Simulation summary

Calculations on the (11-20) surface of RbAsF6 (R-3) (7.8 Å film) with PBE yield a VBM depth below vacuum of 9.44 eV.
Calculations on a (11-20)-oriented ordered Mg0.5Cd0.5Te surface (No. 160) (13.9-Å-thick slab) with PBE yield a VBM depth below vacuum of 5.54 eV.
Calculations on an isolated sheet of α-GeSe (4L) with rev-vdW-DF2 yield a VBM depth below vacuum of 4.73 eV. As measured, GeSe (orthorhombic (GeS-type, Pnma)) has an ionisation energy of 5.47 eV (photoemission).
With r²SCAN+D3(BJ), we obtain for an isolated sheet of SnSSe (No. 6) (1L) a VBM depth below vacuum of 6.40 eV.
Calculations on an isolated sheet of ordered HfNCl0.5Br0.5 (No. 160) (1L) with LDA (remark: doubtful) yield a VBM depth below vacuum of 6.57 eV.
With PBEsol, we obtain for a (010)-oriented ordered InP0.5As0.25Sb0.25 surface (No. 8) (6.4-Å-thick slab) a VBM depth below vacuum of 4.96 eV.
With PBEsol, we obtain for a (11-20)-oriented GaAl2N3 surface (No. 164) (8.7-Å-thick slab) a VBM depth below vacuum of 4.69 eV.
Calculations on a (100)-oriented ordered Ge0.5Si0.5O2 surface (No. 65) (12.3-Å-thick slab) with r²SCAN+D3(BJ)-ATM yield a VBM depth below vacuum of 8.42 eV.
Calculations on a (110)-oriented ordered NaBr0.5Cl0.5 surface (No. 123) (5.8-Å-thick slab) with PBE+D3(BJ) yield a VBM depth below vacuum of 6.68 eV.
Calculations on a (100)-oriented In5Sb4Bi surface (No. 44) (9.3-Å-thick slab) with PBEsol yield a VBM depth below vacuum of 4.47 eV.
With PBE+D3(BJ), we obtain for an isolated sheet of Sb2SeTe2 (No. 160) (1L) (remark: doubtful) a VBM depth below vacuum of 5.42 eV.
Calculations on the (11-20) surface of rhombohedral Al4C3 (R-3m) (8.3 Å film) with PBE yield a VBM depth below vacuum of 4.65 eV.
With PBE, we obtain for an isolated sheet of Sn2AsBr (No. 31) (1L) a VBM depth below vacuum of 5.30 eV.
Calculations on the (100) surface of Sr2HfTiO6 (I4/m) (8.4 Å film) with PBEsol yield a VBM depth below vacuum of 6.16 eV.
Calculations on an isolated sheet of VF4 with PW91 yield a VBM depth below vacuum of 7.36 eV.
Calculations on a (100)-oriented Li2ScInO4 surface (No. 119) (4.2-Å-thick slab) with HSE06 yield a VBM depth below vacuum of 6.11 eV.
With rev-vdW-DF2, we obtain for an isolated sheet of ordered SnS0.5Se0.5 (No. 11) (1L) a VBM depth below vacuum of 4.56 eV.
With HSEsol, we obtain for a (110)-oriented AlSb surface (8.7-Å-thick slab) a VBM depth below vacuum of 5.35 eV. Experiment gives it an ionisation energy of 5.22 eV (single crystal, (110) face, 2e+17 carriers per cm³, 300 K, p-type, photoemission threshold).
With r²SCAN+D4, we obtain for an isolated sheet of Sb2S3 (No. 166) (3L) a VBM depth below vacuum of 5.75 eV.
With PBE+D3(BJ), we obtain for an isolated sheet of ordered W0.5Mo0.5O2 (No. 8) (1L) a VBM depth below vacuum of 6.57 eV.
With HSE06@PBE, we obtain for an isolated sheet of Hf4PtS8Se2 (No. 8) (1L) a VBM depth below vacuum of 6.32 eV.
With r²SCAN+D3(BJ), we obtain for an isolated sheet of MoSSe (No. 164) (2L) (remark: doubtful) a VBM depth below vacuum of 6.03 eV.
Calculations on a neutral Va_Br center in a sheet of CaBr2 (36 atoms/cell) with PBE (remark: doubtful) yield a VBM depth below vacuum of 4.05 eV.
Calculations on a (10-10)-oriented wurtzite AlAs surface (No. 186) (17.4-Å-thick slab) with PBE yield a VBM depth below vacuum of 5.31 eV. Experiment gives AlAs (F-43m) an ionisation energy of 6 eV.